Task: estimate the PBEsol, at 300 K with vibrations result for ThRu2SiC in Cmcm.
Answer: PBEsol volume at 300 K including vibrational effects 15.58 Å³ per atom

Q: What does PBEsol, at 300 K with vibrations give for La2Rh3Si5 in Ibam?
A: The PBEsol volume at 300 K including vibrational effects is 17.25 Å³ per atom.

Task: estimate the PBEsol, at 300 K with vibrations result for BaB2C4 in Ama2.
Answer: PBEsol volume at 300 K including vibrational effects 13.21 Å³ per atom

Task: estimate the PBEsol, at 300 K with vibrations result for Ga5Si11As4 in P-4m2.
Answer: PBEsol volume at 300 K including vibrational effects 21.32 Å³ per atom

In experiments on YbZn (Pm-3m), the volume is 23.90 Å³/atom (diffraction).
Task: estimate the PBEsol, at 300 K with vibrations result for B2 YbZn in Pm-3m.
Answer: PBEsol volume at 300 K including vibrational effects 21.89 Å³ per atom

Q: What does PBEsol, at 300 K with vibrations give for Li2AgBr2Cl in P-3m1?
A: The PBEsol volume at 300 K including vibrational effects is 20.84 Å³ per atom.

Task: estimate the PBEsol, at 300 K with vibrations result for TlPb2Bi in P4/mmm.
Answer: PBEsol volume at 300 K including vibrational effects 30.77 Å³ per atom

Q: What does PBEsol, at 300 K with vibrations give for NaZr3N4 in Pm-3m?
A: The PBEsol volume at 300 K including vibrational effects is 11.78 Å³ per atom.

Task: estimate the PBEsol, at 300 K with vibrations result for CdTl3Bi in I4mm.
Answer: PBEsol volume at 300 K including vibrational effects 28.79 Å³ per atom

Q: What does PBEsol, at 300 K with vibrations give for MoNiB2 in Pnma?
A: The PBEsol volume at 300 K including vibrational effects is 9.10 Å³ per atom.

Task: estimate the PBEsol, at 300 K with vibrations result for WReO6 in Fm-3m.
Answer: PBEsol volume at 300 K including vibrational effects 13.48 Å³ per atom

Q: What does PBEsol, at 300 K with vibrations give for BaPbSn in P3m1?
A: The PBEsol volume at 300 K including vibrational effects is 35.95 Å³ per atom.